First-principles data

PBEsol predicts that SnGeSi4 (space group Cm, no. 8) (+1.6% uniaxial strain along [100]) has an average volume per atom of 24.6 Å^3/atom.

rigid-ion Morse (force field) predicts that Sr2TiSnO6 (space group P4mm, no. 99) (+0.75% biaxial strain in the (001) plane) (remark: doubtful) has an average volume per atom of 12.9 Å^3/atom.

PET-OMat-S (machine-learned potential) predicts that Cs2Au2Br5Cl (space group Fmm2, no. 42) has an average volume per atom of 36.8 Å^3/atom.

PBEsol gives NaNbS2 (space group P63/mmc, no. 194) an average volume per atom of 17.5 Å^3/atom. Measurements on it find a volume of 17.81 Å³/atom (diffraction).

r2SCAN gives Ga3PAs2 (space group Cc, no. 9) an average volume per atom of 21.9 Å^3/atom.

MACE-MPA-0 (machine-learned potential) predicts that KLaHfPbO6 (space group F-43m, no. 216) has an average volume per atom of 14.7 Å^3/atom.

PBEsol predicts that ordered AgCl0.5I0.5 (space group R-3m, no. 166) has an average volume per atom of 24.1 Å^3/atom.

PET-OMat-S+D3(BJ) (machine-learned potential) gives cubic SrSnO3 (space group Pm-3m) an average volume per atom of 13.7 Å^3/atom. As measured, SrSnO3 (Pnma) has a volume of 13.13 Å³/atom (diffraction).